{"compound": "cubic NbIrSi", "space_group": "No. 216", "method": "PBEsol+DMFT", "largest paramagnetic-state d-shell local moment at long times [Bohr magnetons]": 0.073, "maximum instantaneous local moment of a d shell [Bohr magnetons]": 1.682}
{"compound": "TiMoSe2Te2", "space_group": "P3m1", "system": "+2.4% biaxial strain in the (0001) plane, other dimensions held", "method": "vdW-DF-cx", "remark": "doubtful: the average over energy may be far from the value at the Fermi level itself, and can even change the other way", "near-Fermi-level density of states (DOS, window half-width ≈ 0.2 eV) [states/eV per atom]": 0.343}
{"compound": "trigonal Ti5Ru3Ga2", "space_group": "No. 156", "method": "PET-OMat-S (machine-learned potential)", "formation energy [eV atom⁻¹]": -0.22}
{"compound": "orthorhombic Sr2Pd2Ag", "space_group": "No. 71", "method": "PBEsol", "formation energy [eV atom⁻¹]": -0.51}
{"compound": "alpha-TeVO4", "space_group": "No. 14", "method": "PET-OMat-S+D3(BJ) (machine-learned potential)", "volume per atom [Å³/atom]": 12.7, "experiment": "volume = 13.41 Å³/atom (diffraction)"}
{"compound": "rhombohedral Ba3ZnSe4", "space_group": "No. 167", "system": "uniaxial strain ε = -0.8% along [0001]", "method": "GW (G₀W₀@HSE06)", "absorption edge at α = 10 μm⁻¹ [eV]": 3.890, "R(589 nm) [%]": 15.38, "RI at 589 nm": 2.291, "imaginary part of the refractive index at 589 nm": 0.000, "RI at 193 nm": 2.788, "imaginary part of the refractive index at 193 nm": 1.471}
{"compound": "trigonal V2Ru", "space_group": "No. 164", "method": "vdW-DF", "remark": "doubtful: it includes the strain energy of another functional's geometry", "formation energy [eV atom⁻¹]": -0.29}
{"compound": "tetragonal TiMnCo6", "space_group": "No. 123", "system": "+1.5% biaxial strain parallel to (001), zero out-of-plane strain", "method": "r2SCAN", "remark": "doubtful", "near-Fermi-level density of states (DOS, window half-width ≈ 0.2 eV) [states/eV per atom]": 0.654, "near-EF spin polarization [%]": -63.52, "maximum local spin moment [Bohr magnetons]": 3.412}
{"compound": "triclinic C4H20Al4Cl2P2O6", "space_group": "No. 2", "method": "rVV10", "remark": "doubtful: the cell isn't fully relaxed", "electron effective mass [m0]": 1.33}
{"compound": "Be3PbS4", "space_group": "P-43m", "method": "PBEsol", "static dielectric constant κ": 11.5}
{"compound": "orthorhombic copper(I) dicyanamide", "space_group": "No. 63", "system": "uniaxial strain ε = -1% along [001]", "method": "rev-vdW-DF2", "volume per atom [Å³/atom]": 13.4}
{"compound": "cubic tin(IV) sulfide", "space_group": "No. 227", "system": "pressurized to 2 GPa", "method": "PBEsol+D3(BJ)", "hole eff. mass (directional harmonic avg.) [m0]": 0.660}